crystal; symmetry; system; functional; theoretical widest gap near the Fermi level [eV]; theoretical gap between filled and empty levels [eV]; lab value
Na4RuH6; R-3c; Ir_Ru, 1 out of 4; DD-PBE0; 3.405; 0.000; -
tetradymite-type Sb2SeTe2; -; S_Se, 1 out of 13; r2SCAN+D3(BJ); 0.242; 0.242; undoped Sb2SeTe2 (R-3m): band gap = 0.34 eV (296 K, optical transmission)